With PBE+D3(BJ), we obtain for Ga4Se3S in P3m1, trigonal (-2% biaxial strain in the (0001) plane) a calculated electronic band gap of 1.31 eV. With PBEsol, we obtain for orthorhombic KCNS (remark: doubtful) a hole effective mass mh* harmonically averaged over directions of 1.402 m_e. With PBEsol, we obtain for TiSiC2 in P63mc, hexagonal (+3% biaxial strain in the (0001) plane, other dimensions held) (remark: without LO-TO splitting) a top zone-centre optical mode of 754 1/cm. Calculations on the scandium indium nitride Sc5In2N7 in C2/m, monoclinic (+0.8% biaxial strain in the (010) plane) with PBEsol yield a lattice parameter a of 14.06 Å, a b of 3.194 Å, a lattice parameter c of 7.850 Å, a ρ_calc of 5.611 g/cm3, an average distance from each atom to its closest neighbor of 2.237 Å and a shortest center-to-vertex distance in the Sc coordination polyhedron of 2.208 Å. With PBEsol, we obtain for the zirconium vanadium silicide ZrV3Si8 in Cm, monoclinic a volume of 13.6 Å3/atom. Calculations on Bi5SbSe2Te7 in P3m1, trigonal with r2SCAN+D3(BJ) yield a calculated smallest valence-to-conduction band gap at the same k-point of 0.228 eV. With PBE, we obtain for LaIr2Si2 in P4/nmm (+2% uniaxial strain along [001], other dimensions held) an energy relative to the unstrained structure of 5.028 meV atom⁻¹ and a uniaxial stress (tension positive) of 4.604 GPa. Calculations on MgZnO2 in R-3m (+2% uniaxial strain along [1-100], other dimensions held) with PET-OMAD-S (machine-learned potential) (remark: without LO-TO splitting) yield a top zone-centre optical mode of 519 1/cm. Calculations on Au3Ag4In5 intermetallic in Cm, monoclinic with r2SCAN+rVV10 (remark: doubtful: it includes the strain energy of another functional's geometry) yield a formation energy from the elements of -0.09 eV per atom. Calculations on AgSbBr4 in P3m1, trigonal with LDA yield a volume of 28.5 Å3/atom. With PET-OMat-S (machine-learned potential), we obtain for the cobalt platinum silicide CoPt2Si6 in P-3m1, trigonal an isotropic shear modulus μ (Hill approximation) of 33.11 GPa, a Young's modulus (Voigt–Reuss–Hill average) of 92.53 GPa, an elastic tensor component C11 of 203.4 GPa, an elastic tensor component C12 of 113.1 GPa, an elastic tensor component C13 of 126.4 GPa and an elastic tensor component C33 of 216.4 GPa. With RPBE, we obtain for the cesium niobium aluminum carbide Cs3NbAl2C3 in P-62m, hexagonal (remark: doubtful: it includes the strain energy of another functional's geometry) a formation energy from the elements of 0.44 eV per atom. Calculations on cubic perovskite lead metastannate in Pm-3m, cubic with BLYP yield an electron effective mass m* of 0.20 m_e. With PBE+U, we obtain for Gd5In2Bi6 in P2/m a maximum local spin moment of 7.000 Bohr magnetons. With LDA, we obtain for the chromium zirconium titanium nitride Cr2ZrTiN4 in Pmm2, orthorhombic a near-Fermi-level density of states (DOS, window half-width ≈ 0.2 eV) of 0.308 states/eV per atom, a spin polarization near EF of -34.98 % and a maximum local spin moment of 2.041 Bohr magnetons. Calculations on Cd4Zn4S7Se in P3m1, trigonal with PET-OMat-S (machine-learned potential) yield a bulk modulus K of 57 GPa. With PBE, we obtain for HfNbTi2Si4 in Pmm2 a near-Fermi-level density of states (DOS, window half-width ≈ 0.2 eV) of 0.587 states/eV per atom. Calculations on TiSi3C4 in P3m1, trigonal with PBEsol yield a lattice parameter a of 3.122 Å, a lattice parameter c of 20.73 Å, a ρ_calc of 3.419 g/cm3, an average distance from each atom to its closest neighbor of 1.909 Å, a shortest center-to-vertex distance in the Ti coordination polyhedron of 1.960 Å and a d_max from Ti to its first coordination shell of 2.069 Å. With PBEsol, we obtain for In3Ga2AlP6 in Cm a hole effective mass mh* harmonically averaged over directions of 0.236 m_e. With LDA, we obtain for YPtMg intermetallic in P-62m, hexagonal a formation energy from the elements of -0.96 eV per atom. Calculations on ScFeBC in P4mm, tetragonal with MACE-MPA-0 (machine-learned potential) yield an elastic tensor component C11 of 225.1 GPa, an elastic tensor component C12 of 124.3 GPa, an elastic tensor component C13 of 97.44 GPa, an elastic tensor component C33 of 298.0 GPa and an elastic tensor component C44 of -22.53 GPa. Calculations on Sn2SbS2Cl3 in Cmc21, orthorhombic with HSE06@PBE yield a calculated electronic band gap of 1.39 eV. With PET-OMat-S (machine-learned potential), we obtain for the barium titanium tantalum oxide Ba2TiTaO6 in P4/mmm, tetragonal a bulk modulus K of 158 GPa. With MACE-MPA-0 (machine-learned potential), we obtain for MnFe2Co9 in P4/mmm a volume of 11.3 Å3/atom. Calculations on berlinite AlPO4 in P3121 (+2% biaxial strain in the (0001) plane) with PBE+D3(BJ) yield a calculated electronic band gap of 5.42 eV. Experimentally, unstrained AlPO4 (phase not stated) has an optical gap of 8.1 eV. With r2SCAN, we obtain for the hafnium zirconium niobium nitride HfZr2Nb2N5 in R3m, rhombohedral (-0.5% uniaxial strain along [0001]) an avg. transverse strain εT of 0.176 %. Calculations on InCuO in Aem2 (-2% uniaxial strain along [100]) with revPBE yield a volume of 18.5 Å3/atom. With PBE, we obtain for Ge3Si3N8 in Pm, monoclinic (-0.8% biaxial strain in the (001) plane) an energy relative to the unstrained structure of 1.899 meV atom⁻¹ and an average in-plane stress (tensile positive) of -3.144 GPa. With PBEsol, we obtain for Ir3Co5 intermetallic in Fmm2, orthorhombic (-2.4% biaxial strain in the (100) plane) (remark: doubtful) an energy relative to the unstrained structure of 23.98 meV atom⁻¹. With PBE+U, we obtain for the cesium manganese tin fluoride Cs2Mn3SnF12 in R-3m, rhombohedral a maximum local spin moment of 4.670 Bohr magnetons. Calculations on 3C-silicon carbide in F-43m, cubic (+1% biaxial strain in the (111) plane) with PBEsol yield a volume of 10.5 Å3/atom. As measured, unstrained SiC (F-43m) has a volume of 10.35 Å³/atom (diffraction). With vdW-DF2, we obtain for the gold sulfide Au8S in F-43m, cubic (at 6 GPa) a calculated electronic band gap of 0.00 eV.